{"formula": "Pb3HfTi2O9", "sg": "Cmmm", "case": "at 12 GPa", "xc": "PBEsol0", "computed Eg^dir [eV]": 3.945}
{"formula": "CuAlC2O6", "sg": "R-3", "case": "-0.75% biaxial strain in the (0001) plane", "xc": "HSE03", "computed Eg^dir [eV]": 3.163}
{"formula": "rhombohedral Bi2Se3", "sg": "R-3m", "case": "-0.8% biaxial strain in the (0001) plane", "xc": "HSE06@PBE", "computed Eg^dir [eV]": 0.552, "lab value": "unstrained Bi2Se3 (rhombohedral alpha, R-3m): band gap = 0.35 eV"}
{"formula": "Pb3S2Se", "sg": "I4/mmm", "xc": "revPBE", "computed Eg^dir [eV]": 0.348}
{"formula": "ordered Cd0.75Zn0.25S", "sg": "P-43m", "case": "+3% shear strain between [001] and [110]", "xc": "HSE06@PBE", "computed Eg^dir [eV]": 2.250}
{"formula": "zincite (ZnO)", "case": "+0.75% biaxial strain in the (0001) plane", "xc": "GLLB-SC", "computed Eg^dir [eV]": 2.248, "lab value": "unstrained ZnO (P63mc): band gap = 3.2 eV (300 K)"}
{"formula": "ordered Sn0.125Si0.375Ge0.5", "sg": "Pmm2", "case": "+2% biaxial strain in the (001) plane, other dimensions held", "xc": "PBE0@PBE", "remark": "doubtful: the step to a band edge, which was taken from another method's bands, may not hold here", "computed Eg^dir [eV]": 1.320}
{"formula": "GeSi2N4", "sg": "Pm", "xc": "HSE06@PBE", "computed Eg^dir [eV]": 4.948}
{"formula": "ScInAl2As4", "sg": "P3m1", "case": "-1.5% biaxial strain in the (0001) plane", "xc": "LDA", "computed Eg^dir [eV]": 0.940}
{"formula": "Na2LiScF6", "sg": "Fm-3m", "xc": "PBE", "computed Eg^dir [eV]": 6.113}
{"formula": "cubic GaN", "case": "on the lattice of AlN", "xc": "WC", "computed Eg^dir [eV]": 2.217, "lab value": "unstrained GaN (zincblende, F-43m): band gap = 3.3 eV (low temperature)"}
{"formula": "epsilon-FeSi", "sg": "P2_13", "case": "-1% uniaxial strain along [001]", "xc": "HSEsol", "remark": "doubtful: the k-points may have missed a band edge, or a crossing of bands", "computed Eg^dir [eV]": 1.369, "lab value": "unstrained FeSi (P213): smallest direct gap = 0.08 eV (single crystal, 4.2 K, infrared reflectivity and THz spectroscopy)"}